Computed values

In experiments on Si (Fd-3m) at ambient pressure, the volume is 20.02 Å³/atom (298 K, diffraction). Calculations on Si (P21/m) (at 6 GPa) with PET-OMAD-S (machine-learned potential) yield an average volume per atom of 19.3 A^3/atom.